{"formula": "C15 YIr2", "xc": "PET-MAD (a learned potential that was trained on r²SCAN), at its own relaxed structure and not DFT's", "formation enthalpy [eV/atom]": -0.89, "measured": "formation enthalpy -178.2 kJ/mol (powder, direct synthesis calorimetry at 1473 K)"}
{"formula": "hcp Tc", "sg": "P63/mmc", "xc": "r²SCAN", "T_Debye [K]": 465, "measured": "Debye temperature 454 K (compiled low-temperature limit)"}
{"formula": "YNiAl", "sg": "P-62m", "xc": "revPBE", "formation enthalpy [eV/atom]": -0.60}
{"formula": "cubic BSb", "case": "structure relaxed at the r²SCAN level", "xc": "HLE17", "calculated E_g (direct) [eV]": 2.29}